Calculated properties

Ti₅VAg₈ (space group Cmmm), (001) biaxial strain, ε = +1.2% | PBEsol (remark: not the ground state) | N(E) within ~0.4 eV of EF: 0.737 states/eV per atom | spin polarization around the Fermi energy: 14.83 % | maximum spin magnetic moment on a single atom: 2.017 μB | strain energy per atom: 3.851 meV per atom | mean biaxial stress (tension positive): 3.020 GPa
Al₅P₂AsSb₂ (space group Imm2), 6 GPa | PBEsol (remark: doubtful) | conduction-band effective mass: 0.44 mₑ
Li₂CN₂ (lithium cyanamide) (space group I4/mmm), (001) biaxial strain, ε = -1% | LDA | lowest Γ-point phonon frequency excluding acoustic modes (imaginary reported as negative): 294.8 cm⁻¹ | mean electronic dielectric constant ε∞: 2.854 | directionally averaged long-wavelength refractive index: 1.689 | signed birefringence (nε − nω): 0.466
Ca₃Ta₂O₃Te₄ (space group P6₃) | HSE12s (remark: doubtful: the average over energy may be far from the value at the Fermi level itself, and can even change the other way) | N(E) within ~0.4 eV of EF: 0.271 states/eV per atom
Sc₂Al₃SiGe (space group P1) | r2SCAN+D3(BJ) | average volume per atom: 16.9 Å3/atom
YZnSn (space group P6₃/mmc) | r2SCAN | unit-cell parameter a: 4.453 Å | c: 16.18 Å | density: 6.526 g cm⁻³ | nearest-neighbor distance averaged over all atoms: 2.806 Å
Au₅Al₃ (space group Cmmm) | SG4 | average volume per atom: 16.1 Å3/atom
La₃Al₁₅Ge₅O₃₇ (space group Cc) | r2SCAN (remark: doubtful: the cell isn't fully relaxed) | theoretical lowest direct bandgap: 2.800 eV
Ta₃Nb₂Fe (space group Cmmm), spin-polarized, FM | HISS | net magnetic moment μ: 0.16 μ_B/atom
YScC₃N₆ (space group Cm) | BLYP | theoretical lowest direct bandgap: 2.172 eV
Ga₂Al₃As₄Sb (space group Imm2) | TASK (remark: doubtful) | conduction-band effective mass: 0.21 mₑ
Pb3SnTi2O9 (space group P4/mmm), at 1.5 GPa | r2SCAN (remark: doubtful) | harmonic mean of the directional hole effective masses: 0.505 mₑ
BaCaCd₂Bi₄ (space group Imma) | vdW-DF2 | theoretical energy gap: 0.00 eV
Mg₄S₂SeTe (space group P3m1), (0001) biaxial strain, ε = +2% | HSE06@PBE | theoretical energy gap: 2.38 eV
Fe₇InN₂ (space group Fm-3m) | HSE06 | N(E) within ~0.2 eV of EF: 0.261 states/eV per atom | spin polarization around the Fermi energy: -35.55 % | maximum spin magnetic moment on a single atom: 3.139 μB
In₅AlAs₆ (space group Pm) | PET-MAD-S 1.6 (machine-learned potential) | lowest Γ-point phonon frequency excluding acoustic modes (imaginary reported as negative): 40.39 cm⁻¹
LuScH₂Br₄ (space group P-62m) | r2SCAN+D3(BJ) | E_form: -1.74 eV atom⁻¹
Mg₂Fe₂Ge₂N (space group C2/m), (010) biaxial strain, ε = +0.5% | r2SCAN | unit-cell parameter a: 10.46 Å | cell length b: 3.707 Å | c: 6.511 Å | density: 5.345 g cm⁻³ | nearest-neighbor distance averaged over all atoms: 2.077 Å | smallest first-neighbour distance of nitrogen: 1.719 Å
MgIn₂ZnSn₂ (space group Ibam) | r2SCAN | N(E) within ~0.4 eV of EF: 0.351 states/eV per atom
SnSi₅N₈ (space group I-4) | GFN1-xTB (tight binding) | lowest Γ-point phonon frequency excluding acoustic modes (imaginary reported as negative): 113.7 cm⁻¹
Pb4GaTaO8 (space group Cmmm), on the lattice of Ba4GaTaO8 | PBEsol | 50th-percentile optical transition energy: 5.104 eV
CoAu₂CuBi₂ (space group C2/m) | PBEsol | N(E) within ~0.4 eV of EF: 0.694 states/eV per atom | maximum spin magnetic moment on a single atom: 1.083 μB
FeS (iron(II) sulfide) (space group P6₃/mmc) | r2SCAN | second-order elastic constant C33: 342.6 GPa | second-order elastic constant C44: 99.48 GPa | VRH Poisson's ratio: 0.255 | speed of sound (longitudinal, polycrystalline): 7.117 km s⁻¹ | transverse wave speed cT in a polycrystalline solid: 4.082 km s⁻¹ | θD from the mean sound velocity: 586.1 K; vs experiment: FeS (tetragonal anti-PbO type, P4/nmm): Debye temperature 257 K (single crystal, calorimetric, relaxation calorimetry)
LaPd₄Al₃ (space group C2/m), (0001) biaxial strain, ε = -1% | PBEsol (remark: doubtful: it relaxed to a cell whose proportions differ from the given one's by over 8%) | theoretical energy gap: 0.00 eV